Simulation summary

PBEsol run on KCa2TaO5 (Immm) finished: shear modulus (Hill average) = 60.16 GPa, Young's modulus (Hill average) = 154.2 GPa, Poisson's ratio (Hill average) = 0.281, longitudinal speed of sound in a polycrystal = 6.328 km/s, transverse speed of sound in a polycrystal = 3.490 km/s
GFN1-xTB (tight binding) run on GaAl2P2As (I-4m2) finished: shear modulus (Hill average) = 34.95 GPa, Young's modulus (Hill average) = 89.57 GPa, elastic constant C11 = 122.8 GPa, elastic constant C12 = 29.81 GPa, elastic constant C13 = 52.72 GPa, elastic constant C33 = 98.48 GPa
PBEsol run on Sn2Si3Ge3 (Pm) finished: shear modulus (Hill average) = 42.22 GPa, Young's modulus (Hill average) = 104.7 GPa, highest zone-centre vibration of the computed cell = 385.2 cm⁻¹, energy of mixing from SnGe3 and SnSi3 in the Pmn21 structure = 10.72 meV/atom, Poisson's ratio (Hill average) = 0.240, Vickers hardness (empirical estimate) = 6.376 GPa
PBEsol run on Na2SiSO6 (R3) finished: shear modulus (Hill average) = 70.15 GPa, Young's modulus (Hill average) = 174.7 GPa, elastic constant C11 = 323.4 GPa, elastic constant C12 = 102.8 GPa, elastic constant C13 = 28.08 GPa
GFN1-xTB (tight binding) run on Pb3ZnTe4 (C2/m) finished: shear modulus (Hill average) = 26.22 GPa, Young's modulus (Hill average) = 70.17 GPa, Poisson's ratio (Hill average) = 0.338, longitudinal speed of sound in a polycrystal = 3.524 km/s, transverse speed of sound in a polycrystal = 1.742 km/s, elastic Debye temperature = 190.0 K
PET-OMAD-S (machine-learned potential) run on scheelite-type strontium molybdate finished: shear modulus (Hill average) = 32.41 GPa, Young's modulus (Hill average) = 84.10 GPa, elastic constant C11 = 116.0 GPa, elastic constant C12 = 60.29 GPa, elastic constant C13 = 43.89 GPa, elastic constant C33 = 100.2 GPa; vs measured: shear modulus = 33 GPa, Young's modulus = 87 GPa, C11 = 115.46 GPa (single crystal), C12 = 62 GPa (tetragonal, single crystal, 298 K), C13 = 44.36 GPa (single crystal), C33 = 104 GPa (tetragonal, single crystal, 298 K)
PBEsol run on cubic SrF2 (Fm-3m), started as Pnma finished: shear modulus (Hill average) = 34.58 GPa, Young's modulus (Hill average) = 89.71 GPa, elastic constant C11 = 125.9 GPa, elastic constant C12 = 47.76 GPa, elastic constant C44 = 32.06 GPa, Poisson's ratio (Hill average) = 0.297; vs measured: shear modulus = 34.95 GPa (fluorite, 298 K, Hill average of single-crystal constants, ultrasonic pulse), Young's modulus = 88 GPa (298 K), C11 = 123.5 GPa (fluorite, single crystal, 300 K, ultrasonic), C12 = 44.6 GPa (single crystal, 298 K, adiabatic), C44 = 31.9 GPa (298 K, ultrasonic pulse superposition), Poisson's ratio = 0.29
PBEsol run on Sr3Ca3As4P2 (P-62m) finished: shear modulus (Hill average) = 28.00 GPa, Young's modulus (Hill average) = 70.50 GPa, elastic constant C11 = 84.38 GPa, elastic constant C12 = 33.82 GPa, elastic constant C13 = 28.99 GPa, elastic constant C33 = 86.01 GPa
MACE-MPA-0+D3(BJ) (machine-learned potential) run on Cd3ZnHgSe3Te2 (Cm) finished: shear modulus (Hill average) = 13.26 GPa, Young's modulus (Hill average) = 36.15 GPa, highest zone-centre vibration of the computed cell = 196.2 cm⁻¹, energy of mixing from Cd3Zn2Se3Te2 and Cd3Hg2Se3Te2 in the Cm structure = -1.789 meV/atom, Poisson's ratio (Hill average) = 0.364, longitudinal speed of sound in a polycrystal = 3.188 km/s
PBEsol run on CdHgSTe (Pmm2) finished: shear modulus (Hill average) = 13.77 GPa, Young's modulus (Hill average) = 37.80 GPa, Poisson's ratio (Hill average) = 0.372, longitudinal speed of sound in a polycrystal = 3.188 km/s, transverse speed of sound in a polycrystal = 1.438 km/s, elastic Debye temperature = 156.3 K
PBEsol run on KGaH2 (Cmcm) finished: shear modulus (Hill average) = 12.42 GPa, Young's modulus (Hill average) = 31.08 GPa, Poisson's ratio (Hill average) = 0.251, longitudinal speed of sound in a polycrystal = 3.780 km/s, transverse speed of sound in a polycrystal = 2.179 km/s, elastic Debye temperature = 277.0 K
PET-OMat-S (machine-learned potential) run on Cs2AuInH6 (Cm) finished: shear modulus (Hill average) = 3.21 GPa, Young's modulus (Hill average) = 8.38 GPa, Poisson's ratio (Hill average) = 0.306, longitudinal speed of sound in a polycrystal = 1.669 km/s, transverse speed of sound in a polycrystal = 0.883 km/s, elastic Debye temperature = 102.5 K